DFT results

formula & symmetry & system & theory & remark & result & experimental value \\
\hline
TiAg2Al9 & P4/mmm & - & r2SCAN & - & lattice constant a 3.963 Å; lattice constant c 12.38 Å & - \\
InAu$_{6}$Cr & P4/mmm & - & r2SCAN & not the ground state & lattice constant a 4.154 Å; lattice constant c 8.233 Å & - \\
In4Ga3As7 & Cm & Al substituting for In (site 3 of 4), 1 in 12 & r2SCAN & - & lattice constant a 18.16 Å; cell length b 4.167 Å; lattice constant c 10.22 Å; avg. dopant–NN distance (4 neighbors) 2.470 Å; relative change in volume per atom -1.069 % & - \\
Cu$_{2}$AgPS$_{4}$ & Pmn2$_{1}$ & $\mathrm{Se_{S}}$ (site 1 of 3), 1 of 16 replaced & r2SCAN & - & lattice constant a 7.656 Å; cell length b 6.310 Å; lattice constant c 6.185 Å; avg. dopant–NN distance (4 neighbors) 2.419 Å; relative change in volume per atom 1.132 % & - \\
CZTS & I$\bar{4}$ & $\mathrm{Mo_{Sn}}$, 1 of 5 replaced & r2SCAN & - & lattice constant a 5.394 Å; lattice constant c 10.79 Å; avg. dopant–NN distance (4 neighbors) 2.324 Å; relative change in volume per atom -1.015 % & - \\
stannite-type SnHgCu$_{2}$Se$_{4}$ & - & $\mathrm{Be_{Sn}}$, 1 of 4 replaced & r2SCAN & - & lattice constant a 5.780 Å; lattice constant c 11.40 Å; avg. dopant–NN distance (4 neighbors) 2.261 Å; relative change in volume per atom -3.715 % & - \\
CuScSrTe$_{3}$ & P2$_{1}$/m & - & r2SCAN & - & lattice constant a 8.848 Å; cell length b 4.251 Å; lattice constant c 9.592 Å & - \\
CaMgCu & P-62m & - & r2SCAN & - & lattice constant a 7.572 Å; lattice constant c 4.109 Å; calculated density 3.123 g/cc; avg. NN distance r$_{NN}$ 2.900 Å; minimum distance between any two atoms 2.752 Å & - \\
GaZr$_{4}$N$_{2}$S & P$\bar{6}$m2 & - & r2SCAN & - & lattice constant a 3.328 Å; lattice constant c 12.96 Å & - \\
delafossite CuAlO2 & R-3m & - & r2SCAN & - & lattice constant a 11.38 Å; lattice constant c 16.94 Å & a = 2.852, c = 16.83 Å (delafossite, powder X-ray diffraction) \\
Cu$_{5}$Pd$_{4}$ & I4/mmm & - & r2SCAN & - & lattice constant a 8.059 Å; lattice constant c 3.641 Å; calculated density 10.44 g/cc; avg. NN distance r$_{NN}$ 2.601 Å; minimum distance between any two atoms 2.572 Å & - \\
NbTa$_{4}$C$_{4}$ & I4/m & $\mathrm{B_{C}}$, 1 of 16 replaced & r2SCAN & - & lattice constant a 7.005 Å; lattice constant c 4.485 Å; avg. dopant–NN distance (6 neighbors) 2.233 Å; relative change in volume per atom 0.570 % & - \\
ordered Cd$_{0.8}$Hg$_{0.2}$Se$_{0.4}$Te$_{0.6}$ & Cm & - & r2SCAN & - & lattice constant a 7.835 Å; cell length b 4.524 Å; lattice constant c 18.62 Å & - \\
VMgI$_{4}$ & P2/m & - & HSE06+D3 & - & lattice constant a 6.986 Å; cell length b 4.126 Å; lattice constant c 7.124 Å; calculated density 4.714 g/cc; avg. NN distance r$_{NN}$ 2.866 Å; conventional unit cell angle β 89.98 ° & - \\
scheelite-type scandium vanadate & - & $\mathrm{Ta_{V}}$, 1 of 8 replaced & r2SCAN & - & lattice constant a 4.877 Å; lattice constant c 10.60 Å; avg. dopant–NN distance (4 neighbors) 1.868 Å; relative change in volume per atom 0.859 % & - \\
calcium oxide & - & $\mathrm{Sc_{Ca}}$, dopant: Sc, 3.7% & r2SCAN & - & lattice constant a 4.778 Å; avg. dopant–NN distance (6 neighbors) 2.226 Å; relative change in volume per atom -1.053 % & - \\
Ge$_{7}$Si$_{4}$C$_{3}$ & Cm & $\mathrm{Sn_{C}}$ (site 1 of 3), 1 of 9 replaced & r2SCAN & - & lattice constant a 6.396 Å; cell length b 3.692 Å; lattice constant c 21.26 Å; mean shortest interatomic distance from the doping site 2.472 Å; relative change in volume per atom 3.780 % & - \\
ordered Ga$_{0.5}$Al$_{0.5}$P$_{0.25}$As$_{0.75}$ & Cm & - & r2SCAN & - & lattice constant a 11.23 Å; cell length b 7.953 Å; lattice constant c 9.731 Å & - \\
ordered Cd$_{0.75}$Zn$_{0.25}$S$_{0.75}$Te$_{0.25}$ & Cm & $\mathrm{Cu_{Zn}}$, 1 of 4 replaced & r2SCAN & - & lattice constant a 15.71 Å; cell length b 4.055 Å; lattice constant c 7.294 Å; avg. dopant–NN distance (4 neighbors) 2.414 Å; relative change in volume per atom -1.259 % & - \\
wurtz-stannite GaCd$_{2}$AgS$_{4}$ & - & - & r2SCAN & - & lattice constant a 8.175 Å; cell length b 6.927 Å; lattice constant c 6.631 Å & a = 8.139, b = 6.939, c = 6.601 Å (293 K, diffraction, on the paper's own axes) \\
TiAu$_{3}$NaTe$_{4}$ & P$\bar{4}$3m & - & HSE06 & - & lattice constant a 6.500 Å & - \\
gallium phosphide & - & $\mathrm{Hf_{Ga}}$, 1 of 16 replaced & r2SCAN & - & lattice constant a 5.483 Å; avg. dopant–NN distance (4 neighbors) 2.492 Å; relative change in volume per atom 1.751 % & - \\
PtCoSi & F$\bar{4}$3m & - & r2SCAN & - & lattice constant a 5.467 Å & - \\
SnRuLa & - & (001) film, roughly 10 angstroms thick, using the ordered phase's crystallographic axes & PBEsol & - & lattice constant a 4.803 Å; cell length b 11.68 Å; avg. NN distance r$_{NN}$ 2.510 Å; thickness t measured between outermost atomic centres 8.142 Å & - \\
trirutile zinc tantalate & - & $\mathrm{Bi_{Ta}}$, 1 of 8 replaced & r2SCAN & - & lattice constant a 4.754 Å; lattice constant c 9.261 Å; avg. dopant–NN distance (6 neighbors) 2.087 Å; relative change in volume per atom 1.416 % & - \\
ZnMoO4 & P2/c & - & HSE06 & - & lattice constant a 4.700 Å; cell length b 5.781 Å; lattice constant c 4.855 Å; conventional unit cell angle β 90.51 ° & a = 4.698, b = 5.738, c = 4.896 Å (single crystal, 293 K, single-crystal X-ray diffraction, on the paper's own axes) \\
Al$_{3}$Sr$_{3}$Ge$_{2}$SbO$_{14}$ & P321 & $\mathrm{Ag_{Sr}}$, 1 of 6 replaced & r2SCAN & - & lattice constant a 8.290 Å; lattice constant c 5.034 Å; avg. dopant–NN distance (8 neighbors) 2.640 Å; relative change in volume per atom -0.912 % & - \\
arsenic pentasulfide & C2/c & $\mathrm{Se_{S}}$ (site 2 of 3), dopant: Se, 10% & r2SCAN+D3(BJ) & - & lattice constant a 14.30 Å; cell length b 8.665 Å; lattice constant c 6.254 Å; mean shortest interatomic distance from the doping site 2.135 Å; relative change in volume per atom 1.638 % & - \\
InSc$_{2}$F$_{7}$ & Cmmm & - & r2SCAN & - & lattice constant a 6.553 Å; cell length b 10.78 Å; lattice constant c 4.071 Å; calculated density 3.901 g/cc; avg. NN distance r$_{NN}$ 2.144 Å; average distance between Sc and its 7 nearest neighbours 2.086 Å & - \\
InCdSbSe & - & (11-20) film, roughly 9 angstroms thick, using the ordered phase's crystallographic axes & PBEsol & - & lattice constant a 7.687 Å; cell length b 7.766 Å; avg. NN distance r$_{NN}$ 2.666 Å; thickness t measured between outermost atomic centres 7.754 Å & - \\
BiNa$_{2}$Rb & Fm$\bar{3}$m & - & HSE06 & - & lattice constant a 8.031 Å; calculated density 4.366 g/cc; avg. NN distance r$_{NN}$ 3.477 Å; minimum distance between any two atoms 3.477 Å & - \\
wurtzite copper hydride & - & $\mathrm{Pt_{Cu}}$, 1 of 18 replaced & PBEsol & - & lattice constant a 2.857 Å; lattice constant c 4.471 Å; avg. dopant–NN distance (4 neighbors) 1.795 Å; relative change in volume per atom 1.392 % & - \\